We ran r²SCAN+D3(BJ) on C₈H₁₂Cl₄N₄O₂V₂ (P1̄) (2 GPa) and found that its computed band gap is 2.08 eV. We ran LDA on Y₃NiZn₂Al₃ (P6̄2m) (ε_[0001] = +1%, uniaxial) and found that its computed band gap is 0.00 eV. We ran mBEEF on antiperovskite Ba₃SnO (Pm3̄m) (biaxial ε_∥ = +2.4%, (110) plane) and found that its computed band gap is 0.00 eV. We ran evGW0@r²SCAN on GaAl₄BP₆ (Cm) (ε_[010] = +2%, uniaxial) and found that its computed band gap is 2.01 eV. We ran HSE12 on InGaS₃ (Cmc2₁) (ε_[001] = +1%, uniaxial) and found that its computed band gap is 3.07 eV. Experiment gives unstrained InGaS3 (P61) a band gap of 2.73 eV (imaging spectroscopic ellipsometry). When LuSc₂InN₄ (P2/m) is calculated with WC, the computed band gap is 0.63 eV. We ran OFR2 on Li₃MgPd₄Zn₄ (Cm) and found that its computed band gap is 0.00 eV. We ran r²SCANh on Cs₂LiNF₆ (Fm3̄m) and found that its computed band gap is 3.91 eV. When Li₈SnPbO₈ (Amm2) is calculated with evGW0@PBEsol, the computed band gap is 4.15 eV. We ran BEEF-vdW on Pb2Sn2S3Te (Pmm2) and found that its computed band gap is 0.00 eV. When Nb₃Mo₂VC₂N₄ (Cm) is calculated with r2SCAN, the computed band gap is 0.00 eV. We ran WC on KNaBeGeCl₆ (R3) (biaxial ε_∥ = +2%, (0001) plane) and found that its computed band gap is 4.22 eV. We ran HSEsol on Co₃Pd (P6̄m2) (ferromagnetically ordered) and found that its computed band gap is 0.00 eV. When cubic pyrochlore Sc₂Ge₂O₇ is calculated with HSE06, the computed band gap is 5.60 eV. We ran HISS on Ta₃Ti₃Ir₂ (R32) and found that its computed band gap is 0.00 eV. We ran r2SCAN on Sr₅PbS₆ (P3̄1m) and found that its computed band gap is 2.82 eV.